Computed values

crystal	symmetry	case	method	remark	static ε_r	observed
MgIn2SeS2Te	P1	on the lattice of MgGa2SeS2Te	PBEsol	doubtful	11.0	-
KAgTl2O2	Cm	-	PBEsol	doubtful	18.7	-
LiAg2SbS4	I-4	-	PBEsol	doubtful	11.4	-
Ba2CaZn3O3S3	R3	biaxially strained by -3% in the (0001) plane	r2SCAN	-	10.6	-
ordered In0.4Al0.6N	R3m	biaxially strained by -1% in the (0001) plane	PBEsol	doubtful	10.4	-
AgAl3P2Te2	P-4m2	-	PBEsol	doubtful	11.0	-
Cs2LaBiS4	P2/m	at the lattice parameters of Rb2LaBiS4	PBEsol	-	23.2	-
zinc germanate (Zn2GeO4)	I-42m	at the lattice parameters of Zn2SiO4	r2SCAN	-	6.9	unstrained Zn2GeO4 (R-3): static permittivity 7.02 (polycrystal, infrared dispersion analysis)
CuAlSTe	Cc	biaxially strained by +2% in the (001) plane	PBEsol	doubtful	10.9	-
thallium niobate (TlNbO3)	R3m	-	r2SCAN	-	28.7	-
LaLuCu2O2Se2	P4mm	+2% (100) biaxial strain, out-of-plane dimension fixed	r²SCAN+D4	-	24.9	-
TeS	P1	biaxially strained by -1% in the (001) plane	r2SCAN	doubtful: it relaxed to a cell whose proportions differ from the given one's by over 8%	12.5	-
MgZnSeS	P1	biaxially strained by +2.4% in the (001) plane	PBEsol	-	10.1	-
CsRb2Au3Sb2	R-3m	-	r2SCAN	-	12.9	-
Rb3AuBr2	Immm	-	PBEsol	-	5.7	-
Na2ZnSnSe3S	Cm	-	r2SCAN	doubtful	7.6	-